Calculated properties

Compound & Symmetry & Case & Theory & Remark & Conduction band minimum below the vacuum level [eV] & measured \\
\hline
SrGeTeS$_6$ (11$\bar{2}$0) surface & P312 & film 12.7 angstroms in thickness & DFT (PBEsol) & doubtful: the cells may differ in a second way, such as a distortion that only some of them made, so their differences needn't come from the stated change & 4.7 & - \\
zinc-blende BP & F-43m & (110) surface, 9.5 Å film & DFT-LDA & - & 5.4 & - \\
ordered GaSe$_{0.5}$S$_{0.5}$ & - & neutral Vac$_{Se}$ in a sheet, cell size N$_{atoms}$ = 48 & DFT-LDA & - & 4.2 & - \\
GaAlO$_3$ (11$\bar{2}$0) surface & R$\bar{3}$ & film 4.9 angstroms in thickness & HSE06@PBE & - & 4.3 & - \\
wurtzite CdTe (11$\bar{2}$0) surface & P6$_3$mc & film 7.0 angstroms in thickness & PBE+D3(BJ) & - & 3.6 & CdTe (F-43m): electron affinity = 4.28 eV \\
anatase HfO2 & I41/amd & (001) surface, 10.5 Å film & DFT (PBEsol) & - & 2.4 & HfO2 (phase not stated): electron affinity = 2.7 eV \\
rock-salt CaSe & Fm-3m & (001) surface, 5.9 Å film & DFT (PBE) & - & 2.5 & CaSe (Fm-3m): electron affinity = 2.32 eV (temperature dependence of conductivity and thermionic emission) \\
In$_2$GaSbAs$_2$ (11$\bar{2}$0) surface & P3m1 & film 4.4 angstroms in thickness & revPBE+D3(BJ) & - & 3.6 & - \\
zinc-blende Sn$_{0.5}$Ge$_{0.5}$ (110) surface & - & 10.8 Å thick hydrogen-passivated film & LDA+SOC & - & 4.1 & - \\
orthorhombic MgGeN$_2$ (100) surface & - & film 8.3 angstroms in thickness & PBE+D3 & - & 3.5 & - \\
CaBr$_2$ & - & atomically thin sheet & DFT (PBE) & - & 2.6 & - \\
body-centered tetragonal ZnO (100) surface & - & film 5.5 angstroms in thickness & PBEsol+D3(BJ) & - & 3.9 & ZnO (P63mc): electron affinity = 4.3 eV (n-type) \\
As$_2$Te$_3$ & C2/m & atomically thin sheet, 2 layers thick & HSE06@PBE & - & 4.0 & - \\
V2MoO8 & Cm & sheet, 1 layer & r2SCAN+rVV10 & doubtful & 7.1 & - \\
LaCuOS (100) surface & P4/nmm & film 8.0 angstroms in thickness & RPBE & - & 2.2 & - \\
Tl$_2$CdSnTe$_4$ (100) surface & I$\bar{4}$2m & film 13.0 angstroms in thickness & DFT (PBE) & - & 4.5 & - \\
alpha-LiSiNO (100) surface & - & film 5.2 angstroms in thickness & HSE06@PBE & - & 2.0 & - \\
InBP$_2$ (11$\bar{2}$0) surface & R3m & film 3.6 angstroms in thickness & DFT (PBEsol) & - & 4.2 & - \\
MoSeS & C2/m & atomically thin sheet, 2 layers thick & PBE+D3(BJ) & - & 4.1 & - \\
TiBrCl (100) surface & P4/nmm & film 11.5 angstroms in thickness & HSEsol & - & 3.1 & - \\
Zn$_3$SSe$_2$ (100) surface & Cmc2$_1$ & film 17.6 angstroms in thickness & DFT (PBEsol) & - & 3.9 & - \\
ilmenite-type LiNbO$_3$ (0001) surface & - & film 14.2 angstroms in thickness & DFT (PBEsol) & - & 2.8 & LiNbO3 (R3c): electron affinity = 1.5 eV \\
ordered GeS$_{0.2}$Se$_{0.4}$Te$_{0.4}$ (010) surface & Cm & film 8.0 angstroms in thickness & DFT (PBEsol) & - & 4.3 & - \\
ordered Si$_{0.5}$Ge$_{0.25}$Sn$_{0.25}$ (11$\bar{2}$0) surface & P3m1 & 8.2 Å thick hydrogen-passivated film & r2SCAN meta-GGA & - & 3.3 & - \\
Li$_3$PS$_4$ (100) surface & I$\bar{4}$2m & film 8.4 angstroms in thickness & DFT (PBE) & - & 3.9 & - \\
monoclinic AlNbO4 & C2/m & (100) surface, 11.7 Å film & DFT (PBE) & - & 4.3 & - \\
Si2N2O & Cmc21 & (110) surface, 9.4 Å film & DFT (PBE) & - & 3.1 & - \\
cubic BAs & F-43m & (110) surface, 11.8 Å film & r2SCAN meta-GGA & - & 4.9 & - \\
HfGeTe$_4$ (110) surface & Cmc2$_1$ & film 3.8 angstroms in thickness & DFT (PBE) & - & 3.8 & - \\
ordered Sn$_{0.4}$Ge$_{0.6}$ (100) surface & C2/m & 12.5 Å thick hydrogen-passivated film & DFT (PBE) & - & 4.3 & - \\
GeSiN$_2$O (001) surface & P2$_1$ & film 9.6 angstroms in thickness & DFT (PBEsol) & - & 3.8 & - \\
phenacite-type Ge$_3$N$_4$ (0001) surface & - & film 4.6 angstroms in thickness & DFT (PBE) & - & 5.7 & - \\